Calculated properties

| compound | space group | system | method | remark | result | experimental value |
|---|---|---|---|---|---|---|
| WC-type molybdenum phosphide | - | +2.4% (0001) biaxial strain | DFT-PBE | without LO-TO splitting | top zone-centre optical mode 385 cm-1 | unstrained MoP (P-6m2): highest zone-centre phonon = 409 cm⁻¹ (single crystal, Raman at room temperature) |
| vacancy-ordered double perovskite rubidium hexabromostannate | - | - | GLLB-SC | doubtful | directionally averaged hole effective mass (harmonic mean) 1.322 m0 | - |
| InAuS3 | Cc | - | DFT (LDA) | - | computed energy band gap 1.2 eV | - |
| Pb3Sn2TiO9 | Pm | -0.8% biaxial strain in the (001) plane | MACE-MPA-0 (machine-learned potential) | - | energy relative to the unstrained structure 0.976 meV per atom; direction-averaged in-plane stress σip (positive for tension) -1.417 GPa | - |
| ordered ZrS1.25Se0.75 | Cm | - | MACE-MPA-0 (machine-learned potential) | - | bulk elastic modulus 29 GPa | - |
| ordered Sn0.2Si0.8C | I-4m2 | - | DFT-PBE | - | bulk elastic modulus 191 GPa | - |
| orthorhombic Ag3Sn | - | -0.8% axial strain in the [001] direction | DFT-PBE | - | longest Sn–X distance (X = first-shell neighbor) 3.060 Å; mean transverse normal strain 0.322 % | - |
| Cs2FeNiF6 | R3m | - | PBE+U | - | net spin moment 0.2 Bohr magnetons per atom | - |
| Fe2SeTe | P4mm | -3.6% biaxial strain in the (001) plane, other dimensions held | rev-vdW-DF2 | - | net spin moment 0.9 Bohr magnetons per atom | - |
| HfTa3O8 | Cmmm | - | DFT-PBEsol | - | theoretical density 11.54 g cm⁻³; average nearest-neighbor distance 2.138 Å; unit cell dimension a 7.058 Å; lattice parameter b 9.868 Å; lattice parameter c 3.509 Å; average nearest-neighbor distance at the 4-coordinate Ta site 2.138 Å | - |
| AuIn2 | Fm-3m | - | AM05 | - | density of states N(E) averaged over approximately EF ± 0.2 eV 0.345 states/eV per atom; avg. Fermi velocity vF 11.79 10⁵ m/s | - |
| TiW2CN2 | P-6m2 | - | DFT-PBEsol | - | volume 10 Å^3/atom | - |
| Mg5Al3 | C2 | - | PET-OMat-S (machine-learned potential) | - | formation energy per atom 0.0 eV/atom | - |
| tetragonal hafnium oxide | - | - | MACE-MPA-0+D3(BJ) (machine-learned potential) | - | ΔE relative to Pca21 21.99 meV per atom | - |
| Ga2Al2PAs3 | P-4m2 | +0.5% (001) biaxial strain | DFT-PBEsol | doubtful | static dielectric constant ε0 13 | - |
| barium hexafluorogermanate (BaGeF6) | R-3m | +2.4% (0001) biaxial strain | DFT-PBE | - | energy relative to the unstrained structure 4.139 meV per atom; direction-averaged in-plane stress σip (positive for tension) 1.805 GPa | - |
| ordered MgTe0.25Se0.75 | R3m | -1% (0001) biaxial strain | DFT-PBE | - | directionally averaged hole effective mass (harmonic mean) 0.492 m0; energy relative to the unstrained structure 1.389 meV per atom; direction-averaged in-plane stress σip (positive for tension) -0.783 GPa | - |
| KNaWCl6 | F-43m | - | SevenNet-0 (machine-learned potential) | - | volume 27 Å^3/atom | - |
| In8Se7S | Pm | - | rev-vdW-DF2 | - | computed smallest direct gap 0.229 eV | - |
| MgRuP2 | R3m | - | DFT-PBE | - | density of states N(E) averaged over approximately EF ± 0.2 eV 0.874 states/eV per atom; avg. Fermi velocity vF 3.354 10⁵ m/s | - |
| hcp copper | P6_3/mmc | pressurized to 9 GPa | EAM (force field) | - | lowest zone-center optical phonon frequency (negative if imaginary) 106.6 cm-1 | - |
| cubic barium stannate | Pm-3m | -0.5% axial strain in the [001] direction | revPBE | doubtful | directionally averaged hole effective mass (harmonic mean) 1.038 m0 | - |
| selenium (Se) | Pbam | - | PBE+D3(BJ) | - | density of states N(E) averaged over approximately EF ± 0.2 eV 0.490 states/eV per atom; ΔE relative to P3121 101.9 meV per atom | - |
| Li4PCl | R-3m | -1.5% biaxial strain in the (0001) plane | GW (G0W0 from PBE) | - | computed energy band gap 1.9 eV | - |